DFT results

wurtzite InSb (P63mc) | PBE (remark: doubtful) | modulus of rigidity (Hill average) 17.41 GPa | VRH-averaged elastic modulus E 45.03 GPa | C$_{11}$ 60.75 GPa | C$_{12}$ 29.03 GPa | C$_{13}$ 18.24 GPa | C$_{33}$ 74.64 GPa [experiment: InSb (zincblende, F-43m): shear modulus = 24.2 GPa (isotropic polycrystal average), Young's modulus = 61.9 GPa (isotropic polycrystal average)]
LiYPCl (No. 160) | LDA | calculated min. direct gap 2.183 eV
hafnium chromium nitride HfCrN$_2$ (No. 174), in the unit cell of HfMoN$_2$ | r2SCAN | avg. NN distance r$_{NN}$ 2.050 angstrom | mean first-shell distance at the Cr site 2.097 angstrom
titanium tungsten oxide TiWO$_5$ (No. 25) | SevenNet-0 (machine-learned potential) | modulus of rigidity (Hill average) 60.93 GPa | VRH-averaged elastic modulus E 161.1 GPa
hafnium rhodium germanide HfRhGe (No. 189), -2% (0001) biaxial strain | PET-OMat-S (machine-learned potential) | energy relative to the unstrained structure 8.775 meV/atom | avg. in-plane stress (+ = tension) -4.176 GPa
K$_2$SnCl$_6$ (potassium hexachlorostannate) (No. 225), +2.4% uniaxial deformation along [110], cell otherwise fixed | PET-MAD-S 1.6 (machine-learned potential) | energy relative to the unstrained structure 1.312 meV/atom | uniaxial stress (tension positive) 0.595 GPa
YSc2GaN4 (Cm), at 16 GPa | PBE | calculated min. direct gap 1.320 eV
Ir-Rh-Sn compound IrRh$_2$Sn (No. 139), under uniaxial strain of +3.6% in the [001] direction | PBEsol | average volume per atom 15.3 Å³ per atom
alpha-germanium telluride, +1.6% (11-20) biaxial strain | PBEsol (remark: without LO-TO splitting) | top zone-centre optical mode 129 cm⁻¹ [experiment: unstrained GeTe (rhombohedral ferroelectric, R3m): highest zone-centre phonon = 127 cm⁻¹ (Raman scattering)]
tungsten zirconium silicide W$_3$ZrSi$_5$ (No. 8) | SevenNet-l3i5 (machine-learned potential) | K$_0$ 183 GPa
BiSbTe$_3$, 2D sheet, -1.5% in-plane biaxial strain | PBEsol | E$_{vac}$ − E$_{VBM}$ 4.96 eV
Al$_2$NP (No. 156) | PBE | unit-cell parameter a 3.486 angstrom | c-axis length 5.796 angstrom | calculated density 2.694 g cm⁻³ | avg. NN distance r$_{NN}$ 2.037 angstrom
Rh-Co compound RhCo$_2$ (No. 12), under uniaxial strain of -3% in the [010] direction | PET-OMat-S (machine-learned potential) | average volume per atom 11.7 Å³ per atom
LaYAl2O6 (P4/mmm) | PW91 (remark: doubtful: it includes the strain energy of another functional's geometry) | formation energy from the elements -3.36 eV per atom
HfSi$_3$C$_4$ (No. 156) | HSE06 | calculated min. direct gap 1.577 eV
scandium bismuth aluminum oxide ScBi$_2$AlO$_6$ (No. 146) | SevenNet-l3i5 (machine-learned potential) | C$_{44}$ 49.11 GPa | Poisson's ratio ν$_H$ in the Hill approximation 0.281 | longitudinal wave velocity of the polycrystalline aggregate 4.855 km s⁻¹ | transverse wave speed c$_T$ in a polycrystalline solid 2.679 km s⁻¹ | Debye temperature from elastic constants 381.5 K
Mn-Fe-Pt compound MnFePt$_2$ (No. 47), under uniaxial strain of +0.8% in the [010] direction | MACE-MPA-0 (machine-learned potential) | energy relative to the unstrained structure 0.103 meV/atom | uniaxial stress (tension positive) 0.297 GPa
ordered Hf$_{0.5}$Zr$_{0.5}$GeO$_4$ (No. 82), -3% (001) biaxial strain | r2SCAN | out-of-plane strain normal to (001) 2.813 %
hexagonal dicobalt germanide (No. 194) | PBE | average volume per atom 11.6 Å³ per atom
niobium tungsten molybdenum sulfide NbW$_2$MoS$_8$ (No. 44), under uniaxial strain of -4.5% in the [001] direction | PBE+D3(BJ) | energy relative to the unstrained structure 25.98 meV/atom | uniaxial stress (tension positive) -10.65 GPa
chalcopyrite cadmium tin arsenide (No. 122) | PBEsol | lowest optical-branch frequency at the BZ center (negative for an imaginary mode) 38.94 cm⁻¹
B11 TiAg (No. 129) | PBEsol | unit-cell parameter a 2.872 angstrom | c-axis length 8.034 angstrom | calculated density 7.802 g cm⁻³ | avg. NN distance r$_{NN}$ 2.819 angstrom | minimum distance from Ti to its nearest neighbors 2.765 angstrom | maximum distance from Ti to its first-shell neighbors 2.893 angstrom [experiment: a = 4.11 Å (tP4)]
Cd$_3$BeS$_2$Se$_2$ (No. 35) | MACE-MPA-0+D3(BJ) (machine-learned potential) (remark: without LO-TO splitting) | top zone-centre optical mode 454 cm⁻¹
Li4BaMgSi2 (Pmm2), -2.4% biaxial strain in the (100) plane | r2SCAN | average volume per atom 20.3 Å³ per atom
antiperovskite Cr3GaN (Pm-3m) | PBEsol | N(E) within ~0.2 eV of E$_F$ 0.997 states/eV per atom
SnZnTe2 (Pmn21) | PBE | calculated energy band gap 0.30 eV
ordered Hg$_{0.5}$Zn$_{0.5}$S (No. 186) | GW (G0W0@PBE) | calculated energy band gap 1.00 eV
hafnium tungsten oxide HfWO$_5$ (No. 107) | PBE | electron band mass 0.46 m₀
ordered Ga$_{0.75}$Al$_{0.25}$P$_{0.75}$As$_{0.25}$ (No. 160) | MACE-MPA-0 (machine-learned potential) | formation energy from the elements -0.45 eV per atom
scandium zinc silicide Sc$_2$ZnSi (No. 123), under an applied pressure of 1.5 GPa | PBEsol | relative change in volume ΔV/V$_0$ -1.629 %
Mo-Rh compound Mo$_7$Rh (No. 38) | PBEsol | average volume per atom 15.3 Å³ per atom
TaNbO5 (Pmn21), +1% uniaxial strain along [010] | HSE06@PBE | calculated min. direct gap 4.702 eV